- Zr2CS MAX phase, compare: mixture: LDA volume in LDA 14.75 Å³ per atom, formation energy in LDA -1.526 eV per atom; vs expt.: volume = 15.12 Å³/atom (diffraction)
- Y4Ni3Al (space group No. 25), compare: elements: LDA volume in LDA 19.75 Å³ per atom, formation energy in LDA -0.411 eV per atom
- Mg4PtCu (space group No. 97), compare: mixture: LDA volume in LDA 17.39 Å³ per atom, formation energy in LDA -0.421 eV per atom
- ZrSi2O6 (space group No. 15), compare: mixture: LDA volume in LDA 12.53 Å³ per atom, formation energy in LDA -3.314 eV per atom
- HfTaC2 (space group R-3m), compare: mixture: LDA volume in LDA 11.29 Å³ per atom, formation energy in LDA -0.898 eV per atom